Simulation summary

LDA predicts that the (11-20) surface of AgCuBr2 in P3m1 (8.3 Å film) has an ionization potential of 5.40 eV. HSE gives the (110) surface of zinc selenide (12.2 Å film) an ionization potential of 6.35 eV. In the lab, it shows an ionisation energy of 6.82 eV ((110) face, photothreshold). HSE06@PBE predicts that the (001) surface of CsGaS2-mC16 in C2/c (11.0 Å film) has an ionization potential of 6.00 eV. r²SCAN gives the (010) surface of In5GaAs6 in Cm (6.5 Å film) an ionization potential of 5.11 eV. LDA gives the (100) surface of Mg5CdO6 in C2/m (13.9 Å film) an ionization potential of 4.78 eV. PBE0@PBE predicts that the (111) surface of vacancy-ordered double perovskite cesium tin(IV) iodide (20.9 Å film) has an ionization potential of 6.79 eV. Experimentally, Cs2SnI6 (Fm-3m) has an ionisation energy of 5.94 eV (powder, 300 K, UPS). HSE predicts that an atomically thin sheet of Sn2PtS4Se2 has an ionization potential of 6.89 eV. optB86b-vdW gives the (11-20) surface of MgInAlO4 in R3m (8.3 Å film) an ionization potential of 5.90 eV. HSEsol predicts that an atomically thin sheet of bismuth telluride in R-3m (1 layer) has an ionization potential of 5.83 eV. As measured, Bi2Te3 (R-3m) has an ionisation energy of 5.3 eV (photoemission threshold). LDA gives the (001) surface of Hf2N2O in C2/c (7.2 Å film) an ionization potential of 7.35 eV. GGA-PBEsol predicts that the (010) surface of ordered PtS0.5Se1.5 in Cm (3.7 Å film) has an ionization potential of 5.04 eV. PBE+D4 gives the (100) surface of monoclinic gallium oxide (18.2 Å film) an ionization potential of 7.12 eV. LDA predicts that a (110) film of Si2N2O (about 9 Å thick, with Sb for the outermost N) has an ionization potential of 5.06 eV. rVV10 predicts that an atomically thin sheet of SnSb2Te4 in R-3m (2 layers) has an ionization potential of 4.91 eV. revPBE gives the (110) surface of LaSO in Cmce (5.4 Å film) an ionization potential of 3.74 eV. GGA-PBE gives the (010) surface of Li2PdO2 in Immm (3.8 Å film) an ionization potential of 3.81 eV.